HSE run on La3O6Y [R-3] finished: ε(0) = 16
r2SCAN, with HSE06's ε∞ run on Dy3CrO6 [R-3] finished: ε(0) = 12
r2SCAN+rVV10, with PBEsol's ε∞ run on GdBiTe3 [R3m] finished: ε(0) = 33
r2SCAN+rVV10 run on boron subarsenide (B6As) finished: ε(0) = 8
r²SCAN run on scandium orthotantalate (ScTaO4) [C2/c] finished: ε(0) = 27
r2SCAN, with HSE06's ε∞ run on marokite (CaMn2O4) finished: ε(0) = 16
r²SCAN run on Au2O4Sr [I4_1/a] finished: ε(0) = 10
HSE run on orthorhombic lanthanum gallium oxide [Pnma] finished: ε(0) = 26; vs experiment: static permittivity = 27 (by microwave measurement, on a polycrystal)
HSE run on orthorhombic lead zirconium oxide finished: ε(0) = 114; vs experiment: static permittivity = 200
HSE run on calcium pyrovanadate (Ca2V2O7) [C2/m] finished: ε(0) = 9
r2SCAN, with HSE06's ε∞ run on iseite (Mn2Mo3O8) finished: ε(0) = 14
r²SCAN run on Ca3MoO6 [R-3] finished: ε(0) = 16
r²SCAN run on Hf3O8Sr2 [C2/m] finished: ε(0) = 14
r²SCAN run on wolframite-type scandium orthoniobate [P2/c] finished: ε(0) = 25
HSE run on scandium monosilicate (Sc2SiO5) [C2/c] finished: ε(0) = 10
r2SCAN+D4 run on AgBiO2 [P2_1/m] finished: ε(0) = 22
r2SCAN+D4 run on SbB15Se16 [Cm] finished: ε(0) = 9
r²SCAN run on Al6O12SeSr4 [I-43m] finished: ε(0) = 9
r²SCAN run on zircon-type yttrium vanadate finished: ε(0) = 11; vs experiment: static permittivity = 11.03 (polycrystal, microwave TE01δ resonator)
r2SCAN, with HSE06's ε∞ run on distorted infinite-layer CaFeO2 finished: ε(0) = 15
r²SCAN run on La2MgO2Se2 [P-4m2] finished: ε(0) = 16
r²SCAN run on Al2O7Si2 [C2/c] finished: ε(0) = 6
HSE run on Ag2Te4O11 [P-1] finished: ε(0) = 21